[DFT (LDA)] ordered W₀.₅Mo₀.₅S₂ in #187, (0001)-plane biaxial strain: +3%, cell clamped out of plane: calculated smallest direct gap = 1.208 eV [observed: unstrained W0.5Mo0.5S2 (alloy, P63/mmc): smallest direct gap = 1.92 eV (80 K, reflectance)]
[DFT (r2SCAN)] antifluorite K₂Te, pressure: 1 GPa: calculated smallest direct gap = 2.808 eV
[HSE03] Sn4S5Se3 in P3m1, +2% biaxial strain in the (0001) plane: calculated smallest direct gap = 1.256 eV [observed: unstrained SnS1.25Se0.75 (alloy, P-3m1): optical gap = 1.71 eV (300 K, piezoreflectance)]
[HSE06@PBE] MoO₃, free-standing 2D crystal, ε_biax = +2% in plane: calculated smallest direct gap = 4.482 eV
[HSE06@PBE] BaPSe₃ in #14, uniaxial ε_[001] = +1.6%, ε⊥ = 0: calculated smallest direct gap = 3.120 eV
[PBE0] ordered AlAs₀.₅Sb₀.₅ in #160, uniaxial ε_[11-20] = +3%, ε⊥ = 0: calculated smallest direct gap = 1.488 eV
[DFT (r2SCAN)] KBaF₃ in #221: calculated smallest direct gap = 5.314 eV
[hybrid DFT (HSE06)] ordered Cd₀.₅Zn₀.₅O in #156, -2% equibiaxial strain in (0001): calculated smallest direct gap = 1.420 eV
[GW (G₀W₀@PBE)] GaBP₂ in #156: calculated smallest direct gap = 1.803 eV
[DFT-PBEsol] ScNbO4 in P-4m2: calculated smallest direct gap = 2.187 eV [observed: ScNbO4 (monoclinic wolframite-type, P2/c): band gap = 4.8 eV (powder, UV-vis diffuse reflectance)]
[PBE+D4] ordered ZnS₀.₈Se₀.₂ in #160, pressure: 6 GPa: calculated smallest direct gap = 1.896 eV
[r2SCAN+rVV10] ordered ZrGe₀.₅Si₀.₅O₄ in #35: calculated smallest direct gap = 2.974 eV